{"compound": "hexagonal Mn5Ge3C", "space_group": "P63/mcm, #193", "method": "DFT-r2SCAN", "cell volume per atom [Å^3/atom]": 12}
{"compound": "Ta5Pt6Sn6", "space_group": "Cm", "method": "DFT-PBE", "cell volume per atom [Å^3/atom]": 22}
{"compound": "cubic Fe3Na2SbO8", "space_group": "P4332, #212", "method": "r²SCAN+U", "cell volume per atom [Å^3/atom]": 12}
{"compound": "HfMnSi", "space_group": "P-62m", "method": "DFT-PBE", "cell volume per atom [Å^3/atom]": 15}
{"compound": "CuAu-type GaCuS2", "experimental value": "GaCuS2 (I-42d): volume = 18.75 Å³/atom (diffraction)", "method": "r²SCAN+rVV10", "cell volume per atom [Å^3/atom]": 18}
{"compound": "tetragonal TiGeSb", "space_group": "P4/nmm, #129", "experimental value": "volume = 18.76 Å³/atom (295 K, diffraction)", "method": "DFT-r2SCAN", "cell volume per atom [Å^3/atom]": 19}
{"compound": "triclinic Pd3Se5Cl", "space_group": "P-1, #2", "method": "r²SCAN+rVV10", "cell volume per atom [Å^3/atom]": 22}
{"compound": "rhombohedral Ta2Ba3O8", "space_group": "R-3m, #166", "method": "DFT-PBE", "cell volume per atom [Å^3/atom]": 18}
{"compound": "CaLa2Au4Sn3", "space_group": "P3m1", "method": "DFT-r2SCAN", "cell volume per atom [Å^3/atom]": 26}
{"compound": "orthorhombic Be4KAsSe3", "space_group": "Amm2, #38", "method": "r²SCAN+rVV10", "cell volume per atom [Å^3/atom]": 21}
{"compound": "orthorhombic AgCsCl2", "space_group": "Cmcm, #63", "experimental value": "volume = 29.84 Å³/atom (diffraction)", "method": "DFT-PBEsol", "cell volume per atom [Å^3/atom]": 29}
{"compound": "tetragonal FeRb2F6", "space_group": "I4/mmm, #139", "method": "DFT-r2SCAN", "cell volume per atom [Å^3/atom]": 17}